DFT-PBEsol gives InCoFeHf [#216] a bulk modulus B$_0$ of 184 GPa.

DFT-HSE06 gives Na2Li2MgZnTe4 [Cm] (+1.2% uniaxial strain along [010]) a computed direct gap E$_g$,dir of 1.986 eV, a directional harmonic mean hole mass ⟨1/m$_h$*⟩⁻¹ of 0.559 m₀, a strain energy of 0.529 meV/atom and an axial stress under uniaxial loading (tensile positive) of 0.514 GPa.

vdW-DF-cx predicts that SnPb$_2$SrTe$_4$ [#123] has a directional harmonic mean hole mass ⟨1/m$_h$*⟩⁻¹ of 0.156 m₀.

r2SCAN+SOC predicts that HgZn4S3Se2 [Imm2] has a volume of 21.9 Å³/atom.

r2SCAN+rVV10 predicts that ReLi$_2$Br$_6$ [#162] (remark: not the ground state; doubtful) has a m$_e$* of 2.29 m₀.

DFT-HSE06 gives Mn$_6$S$_4$SeTe [#8] (remark: not the ground state) a maximum spin magnetic moment on a single atom of 4.596 Bohr magnetons.

vdW-DF-C09 predicts that NiCo$_3$Rh$_8$Mo$_4$ [#8] (remark: doubtful: the run may have ended in a false, metastable or unconverged electronic or spin state) has a net magnetic moment μ of 0.03 μB/atom.

DFT-HSE06 gives Co$_3$W [#187] (remark: doubtful: it includes the strain energy of another functional's geometry) a formation energy per atom of 0.31 eV atom⁻¹.

TPSS predicts that AlAu$_2$BO$_4$ [#82] has a density of states N(E) averaged over approximately E$_F$ ± 0.2 eV of 0.456 states/eV per atom.

DFT-PBEsol gives Hg$_3$CdTe$_4$ [#31] (under biaxial strain of -0.75% in the (001) plane) a strain energy of 0.981 meV/atom and an average in-plane stress (σ$_{xx}$ + σ$_{yy}$)/2 (tensile > 0) of -0.575 GPa.

DFT-HSE06 gives CuSrBaAsO [#8] a volume of 23.0 Å³/atom.

PBEsol+DMFT gives PdAg2O [Cmcm] a largest local d moment surviving at long times in the paramagnet of 0.053 Bohr magnetons, a max. instantaneous d moment of 0.841 Bohr magnetons and a quasiparticle mass enhancement 1/Z of 1.073.

rVV10 gives C$_{26}$H$_{16}$O$_2$ [#14] (at 1 GPa) a directional harmonic mean hole mass ⟨1/m$_h$*⟩⁻¹ of 1.564 m₀.

rVV10 predicts that CH$_3$Cl$_3$Sn [#62] (shear strain of +3.6% between the [001] and [010] directions) has a m$_e$* of 0.67 m₀.

PET-OMat-S (machine-learned potential) gives FeVTa$_6$ [#47] an E − E(I4/mmm ordering) of -3.785 meV/atom.

Experiment gives unstrained CoNi3 (alloy, Fm-3m) a saturation moment per atom of 0.9625 μB (magnetic induction). DFT-r2SCAN gives CoNi$_3$ [#194] (under biaxial strain of -1.2% in the (0001) plane) a net magnetic moment μ of 1.04 μB/atom.

mBEEF gives SnCaS$_2$ [#227] (remark: doubtful: it includes the strain energy of another functional's geometry) a formation energy per atom of -1.32 eV atom⁻¹.

DFT-HSE06 gives VPbO$_3$ [#62] (with the lattice vectors of CaVO$_3$) a computed bandgap of 0.00 eV.

DFT-r2SCAN predicts that Ti$_4$C$_2$TeSe [#187] has a D$_{calc}$ of 6.146 g/cm3, a nearest-neighbor distance averaged over all atoms of 2.320 Å, a unit-cell edge length a of 3.308 Å, a cell length c of 12.03 Å and a ⟨d⟩ from the Ti site to its 3 NNs of 2.186 Å.

DFT (LDA) predicts that Fe2CoPtNi2 [P4mm] has a formation energy per atom of 0.01 eV atom⁻¹.

HSE06+D3(BJ) predicts that InSbTe3 [Cmm2] (remark: doubtful: it includes the strain energy of another functional's geometry) has a formation energy per atom of -0.19 eV atom⁻¹.

r2SCAN+rVV10 predicts that yttrium chromite (YCrO$_3$) [#62] (remark: not the ground state) has a net magnetic moment μ of 0.60 μB/atom.

DFT-HSE06 predicts that Ni$_3$Pd$_2$Co$_2$ [#8] (shear strain of +1.5% between the [010] and [100] directions) has a net magnetic moment μ of 1.04 μB/atom.

EAM (force field) gives PdPt$_3$Fe$_4$ [#47] (remark: without LO-TO splitting) a maximum zone-center phonon frequency (no LO-TO splitting) of 242 cm⁻¹.

In the lab, VCaO3 (Pnma) shows a Debye temperature of 368 K. DFT-PBEsol gives orthorhombic VCaO$_3$ [#62] a Debye temperature derived from elastic moduli of 750.6 K.

PET-OMat-S (machine-learned potential) gives Pt7Co [Fm-3m] a bulk modulus B$_0$ of 222 GPa.

PBEsol+DMFT gives Au$_2$Ag$_9$Mn [#123] (with the lattice vectors of MnPd$_9$Au$_2$) a largest local d moment surviving at long times in the paramagnet of 3.888 Bohr magnetons and a max. instantaneous d moment of 3.972 Bohr magnetons.

DFT-HSE06 predicts that SnBa$_2$Te$_3$ [#164] has a bulk modulus B$_0$ of 32 GPa.

DFT-r2SCAN predicts that In$_3$K$_2$ [#139] has a unit-cell edge length a of 6.852 Å, a cell length c of 15.27 Å, a D$_{calc}$ of 3.917 g/cm3 and a nearest-neighbor distance averaged over all atoms of 3.147 Å.

DFT-HSE06 gives RbTe [P-62m] (at 0.5 GPa) a computed bandgap of 1.21 eV.

DFT (LDA) predicts that indium selenide bromide (InSeBr) [#156] (remark: doubtful: it includes the strain energy of another functional's geometry) has a formation energy per atom of -0.78 eV atom⁻¹.

When Bi2O3 (β, tetragonal, P-421c) is measured, the band gap is 2.58 eV. GW (G0W0@r2SCAN) predicts that epsilon-Bi2O3 [Pccn] has a computed direct gap E$_g$,dir of 3.283 eV and a median energy of optical transitions of 7.060 eV.